Calculated properties

Formula	Space group	Case	Theory	Remark	Result	experimental value
Sn2PbSeTe2	P3m1	-	PBEsol	-	stiffness matrix element C44 49.76 GPa; Poisson's ratio (Voigt–Reuss–Hill average) 0.244; aggregate compressional wave velocity VP 3.533 km s⁻¹; S-wave velocity of the polycrystalline material 2.057 km s⁻¹; θD^el 218.6 K	-
AlCr4S8	F-43m	-	WC	doubtful: it includes the strain energy of another functional's geometry	enthalpy of formation -0.87 eV atom⁻¹	-
WSO6	P4/mmm	-	PBE	-	enthalpy of formation -0.88 eV atom⁻¹	-
AuPd6Al	P4/mmm	-	PBEsol	-	calculated band-gap energy 0.00 eV	-
dicesium trisulfide	Cmc21	-	PBE	-	hole effective mass (harmonic mean over directions) 3.962 m_e	-
Cu2GaAlTe4	I-4	-	PBEsol+D3	doubtful	electron effective mass 0.21 m_e	-
lithium gallium selenide	R3m	-	PBEsol	-	calculated band-gap energy 0.00 eV	LiGaSe2 (Pna21): band gap 3.65 eV (single crystal, 298 K)
NbTaMgO6	P-421m	(001) biaxial strain, ε = -3.6%	PBE0@PBE	-	calculated band-gap energy 5.29 eV	-
VSiC2	P3m1	on the lattice of MoSiC2	PBEsol	-	net spin moment 0.06 Bohr magnetons per atom	-
Fe4ZnMnO8	F-43m	-	r²SCAN	-	largest atomic spin magnetic moment 4.270 μ_B	-
ordered Sn0.625Ge0.375	Cm	uniaxial strain ∥ [010]: +3%	r²SCAN	-	longest Sn bond length in the first coordination shell 2.842 Å; mean transverse normal strain -0.677 %	-
ordered In0.5Ga0.5Se	P4/mmm	-	WC+SOC	-	mean density of states in a window of roughly ±0.2 eV centred on EF 0.426 states/eV per atom	-
Li2BaSe2	I4/mmm	-	PBEsol	-	stiffness matrix element C33 71.73 GPa; stiffness matrix element C44 21.74 GPa; Poisson's ratio (Voigt–Reuss–Hill average) 0.248; aggregate compressional wave velocity VP 4.013 km s⁻¹; S-wave velocity of the polycrystalline material 2.323 km s⁻¹; θD^el 272.9 K	-
wurtzite gallium arsenide	P63mc	-	PBEsol	doubtful: the gap is so narrow that the bands may be crossed or inverted	calculated minimum direct energy gap 0.103 eV	GaAs (cubic, F-43m): band gap 1.35 eV
ZrSi	P63/mmc	-	PBE+D2	-	mean atomic volume 23.8 A^3/atom	ZrSi (Cmcm): volume 17.49 Å³/atom (diffraction)
pyrochlore Bi2Sn2O7	Fd-3m	+3% biaxial strain in the (001) plane	PBEsol	-	hole effective mass (harmonic mean over directions) 2.682 m_e; mean in-plane stress (negative in compression) 8.010 GPa	-
NiPdSi	P3m1	-	MACE-MPA-0 (machine-learned potential)	-	mean atomic volume 13.5 A^3/atom	-
MnP-type nickel monosilicide	-	-	PBE	-	longest Ni bond length in the first coordination shell 2.710 Å	-
delta2-molybdenum mononitride	-	uniaxial strain ∥ [1-100]: -3%	PBE	-	lattice parameter a 2.800 Å; c-axis length 5.724 Å; calculated density 9.217 g/cm³; average nearest-neighbor distance ⟨dNN⟩ 2.165 Å; minimum distance from Mo to its nearest neighbors 2.165 Å; longest Mo bond length in the first coordination shell 2.174 Å	unstrained MoN (hexagonal): density 9.18 g/cm³ (theoretical (full) density)
Zn2MnLa	P4/mmm	magnetic ordering: ferromagnetic	PBE	-	enthalpy of formation -0.04 eV atom⁻¹	-
Zn2Co3O8	P63mc	(0001) biaxial strain, ε = -1%	PBEsol	-	mean atomic volume 9.6 A^3/atom	-
cadmium chloride	R-3m	-	PBEsol+D3(BJ)	-	minimum optical phonon frequency ω_min at the Γ point (imaginary modes negative) 136.9 1/cm	-
ordered AlAs0.5Sb0.5	R3m	uniaxial strain ∥ [11-20]: +3%, transverse dimensions constant	PBE	-	strain energy 7.383 meV atom⁻¹; axial stress under uniaxial loading (tensile positive) 2.902 GPa	-
AuCrNa4O5	Cmcm	-	PBE+U	-	calculated gap between occupied and unoccupied bands at the sampled k-points (may overestimate the band gap, reported as 0 below 0.1 eV) 0.98 eV	-